Calculated properties

GaBPAs (R3m)
functional: PBEsol
formation energy: 0.02 eV per atom

anti-CdCl2-type Cs2O, pressurized to 4 GPa
functional: r2SCAN
CBM effective mass: 0.35 m₀

SnCdCu2O4 (P4mm)
functional: rev-vdW-DF2
unit-cell edge length a: 3.838 Å
unit-cell edge length c: 7.638 Å
ρ_calc: 6.230 g/cm3
average nearest-neighbour interatomic distance: 2.027 Å

Na3In2CoO6 (C2/m)
functional: HSE03
calculated energy gap: 3.89 eV

EuMg2Bi2 (P-3m1), +2.4% biaxial strain in the (0001) plane
functional: LDA
density of states within about 0.2 eV of the Fermi energy: 0.828 states/eV per atom
spin polarization ratio near the Fermi energy: 96.34 %
maximum spin magnetic moment on a single atom: 6.822 Bohr magnetons

Ge2N2O (Cmc21)
functional: r2SCAN
hole effective mass (harmonic mean over directions): 1.485 m₀

Be3CdSSe3 (R3m)
functional: PBE0@PBE
calculated energy gap: 4.10 eV

GeSi2O6 (C2), +2.4% biaxial strain in the (001) plane, other dimensions held
functional: HSE06
calculated energy gap: 6.63 eV

GeBi4Te7 (P-3m1)
functional: GW (G₀W₀@PBE)
calculated direct gap E_g,dir: 0.616 eV
experiment: band gap = 0.17 eV (layered, alternating Bi2Te3 quintuple and GeBi2Te4 septuple layers, PbBi4Te7 type, single crystal, 23 K, ARPES)

SnGeSe4 (P2/m), (100) biaxial strain, ε = +1.5%
functional: PBE+D3(BJ)
remark: doubtful
density of states within about 0.2 eV of the Fermi energy: 0.172 states/eV per atom
ΔE vs. the undeformed cell: 3.484 meV atom⁻¹

AlCaLiF6 (P-31c)
functional: PBEsol
remark: doubtful
hole effective mass (harmonic mean over directions): 7.468 m₀

demicheleite-(Br) (BiSBr), +0.75% uniaxial deformation along [010]
functional: r2SCAN+D3(BJ)
calculated energy gap: 2.25 eV
experiment: unstrained BiSBr (Pnma): optical gap = 1.96 eV (optical absorption)

Mg2HfZrO6 (P4/mmm)
functional: PBE
formation energy: -2.52 eV per atom

wurtzite GaAs (P63mc)
functional: LDA
Hill shear modulus: 43.77 GPa
Hill-averaged Young's modulus: 110.1 GPa
E − E_ZB: 11.74 meV atom⁻¹
Poisson's ratio (Hill): 0.258
Vickers hardness (empirical model): 6.609 GPa
experiment: GaAs (F-43m): shear modulus = 46.6 GPa, Poisson's ratio = 0.24, Knoop hardness = 750 kgf/mm² (300 K); GaAs (zincblende, F-43m): Young's modulus = 120.4 GPa (isotropic polycrystal average)

Pt3Ni3Sn2 (P-4m2), -0.8% uniaxial strain along [110]
functional: PET-MAD-S 1.6 (machine-learned potential)
ΔE vs. the undeformed cell: 0.624 meV atom⁻¹
uniaxial normal stress (compression negative): -1.733 GPa

Pt2NCl (P-4m2)
functional: PBEsol
Hill shear modulus: 28.87 GPa
Hill-averaged Young's modulus: 81.34 GPa
C11: 197.9 GPa
C12: 91.09 GPa
C13: 136.3 GPa
C33: 261.0 GPa